Computed values

monoclinic Zr₂Se₃ [C2/m] by r2SCAN => magnetic moment per atom 0.00 Bohr magnetons per atom
α′-V₂NaO₅ by r2SCAN => atomic volume 12.1 Å³ per atom [lab value: volume = 12.25 Å³/atom (295 K, diffraction)]
orthorhombic Ga₃Fe₅Ge₂ [Cmcm], (110) slab by r2SCAN => γ_surf 1.51 J m-2
tetragonal In₅CoCa [P4/mmm] by r2SCAN => atomic volume 22.6 Å³ per atom
Cd2MnTe3 [I-4m2] by r2SCAN+rVV10 => ΔH_f -0.52 eV/atom
monoclinic AsSeS [C2/m], (20-1) slab by r2SCAN+rVV10 (remark: perhaps lowered by a distortion) => γ_surf 0.23 J m-2
orthorhombic NiFe₄ [Fmmm] by r2SCAN+DMFT at 600 K with a fixed double counting, paramagnetic => DMFT bandgap E_g in the PM phase 0.0 eV, largest single-axis instantaneous local moment from dynamical mean-field theory 2.44 μ_B, largest long-time local moment (z component, paramagnetic DMFT) 1.97 μ_B
triclinic AlFe₃Ca₃NaSi₈O₂₄ [P1] by r2SCAN+U => shear modulus G 65 GPa, tensile modulus 166 GPa
triclinic ZrCa₄N₄ [P-1] by r2SCAN => bulk elastic modulus 93 GPa
monoclinic Ca₂PF [P2/m] by r2SCAN => atomic volume 24.8 Å³ per atom
tetragonal BeMgS₂ [I-42d] by the RPA on formation and cohesion (on r2SCAN's orbitals) => RPA cohesive energy 3.98 eV/atom, RPA formation energy -1.473 eV/atom
rhombohedral perovskite CuLaO₃, (10-14) slab by r2SCAN+U => ionization potential (IP) 6.02 eV
Ti4AlBi2 [I4/mcm] by r2SCAN => volumetric mass density 7.40 g/cc, decomposition energy ΔE_d (compound minus competing phases) -15 meV/atom, cohesive energy 4.17 eV/atom, Fermi-level density of states 0.52 per eV per atom
rhombohedral InRh₂Li₆ [R-3m] by r2SCAN => magnetic moment per atom 0.00 Bohr magnetons per atom
tetragonal Y₄SbTe₃ [I4/mmm] by r2SCAN+rVV10 => magnetic moment per atom 0.00 Bohr magnetons per atom
Y5Ir3 [P63/mcm], (10-10) surface by r2SCAN => γ_surf 1.25 J m-2